Computed values

| Compound | Symmetry | Case | Functional | Remark | Result | measured |
|---|---|---|---|---|---|---|
| Al2BiPTe4 | P2/m | - | HSE | doubtful: it includes the strain energy of another functional's geometry | heat of formation 0.03 eV per atom | - |
| Cd2HgS2Te | P3m1 | - | GGA-PBEsol | - | lowest zone-centre optic mode frequency (negative when imaginary) 21.30 cm⁻¹ | - |
| CuGaW2O6 | R3 | +1.6% biaxial strain in the (0001) plane | r²SCAN | without LO-TO splitting | maximum zone-center phonon frequency (no LO-TO splitting) 659 cm⁻¹ | - |
| tetragonal MoTi2Mg | P4/mmm | - | GGA-PBEsol | - | cell parameter a 3.214 Å; c 6.691 Å; theoretical density 5.189 g/cc; mean NN distance 2.749 Å | - |
| orthorhombic Zn2SrO3 | Immm | - | rigid-ion Morse (force field) | without LO-TO splitting | maximum zone-center phonon frequency (no LO-TO splitting) 643 cm⁻¹ | - |
| cubic PtAgAs | F-43m | - | GGA-PBEsol | - | direction-averaged ρλ 10.42 10⁻¹⁶ Ω m² | - |
| trigonal V5HfC3N3 | P3m1 | - | HSE03+SOC | - | density of electronic states g(E) within roughly 0.4 eV on either side of the Fermi level 0.375 states/eV per atom | - |
| rhombohedral NiGeO3 | R-3 | - | rigid-ion Morse (force field) | - | bulk modulus K 200 GPa | - |
| Zn3Ga3SbAs2S3 | Cm | - | PET-OMat-S (machine-learned potential) | - | vt (polycrystal) 2.700 km s⁻¹; Debye temperature from elastic wave velocities 313.3 K | - |
| cubic NiRhTi6 | Pm-3 | - | GGA-PBEsol | without LO-TO splitting | maximum zone-center phonon frequency (no LO-TO splitting) 307 cm⁻¹ | - |
| orthorhombic PtIrMnV | Pmmm | - | GGA-PBEsol | doubtful | theoretical density 15.45 g/cc; mean NN distance 2.635 Å; cell parameter a 3.701 Å; b-axis length 3.752 Å; c 3.816 Å; average distance from the Mn site to its 12 nearest neighbors 2.656 Å | - |
| orthorhombic zinc germanium nitride | - | -2% uniaxial strain along [100] | r²SCAN | - | cell parameter a 5.338 Å; b-axis length 6.473 Å; c 5.202 Å; theoretical density 6.135 g/cc; mean NN distance 1.893 Å; shortest Zn–X distance (X in the first shell) 2.024 Å | ZnGeN2 (Pna21): a = 5.45 Å (powder, neutron diffraction, on the paper's own axes) |